Computed values

PBEsol run on Ga6SbAs5 (P3m1, No. 156), +1.5% biaxial strain in the (11-20) plane finished: strain energy = 4.236 meV/atom, mean in-plane normal stress in the tension-positive convention = 1.962 GPa
PBE run on Rb2WI6 (Fm-3m, No. 225) finished: bulk modulus = 9 GPa
PET-OMAD-S (machine-learned potential) run on ordered Si0.5Ge0.5 (P6_3mc, No. 186) (remark: without LO-TO splitting) finished: highest optical phonon frequency at Γ = 478 cm⁻¹ [measured: Si0.5Ge0.5 (diamond-type random alloy, Fd-3m): highest zone-centre phonon = 490 cm⁻¹ (film, 300 K, Raman scattering)]
PBE0 run on rutile titania (P4_2/mnm, No. 136), -1.5% biaxial strain in the (100) plane finished: computed smallest valence-to-conduction band gap at the same k-point = 4.176 eV [measured: unstrained TiO2 (rutile, P42/mnm): smallest direct gap = 3.2 eV]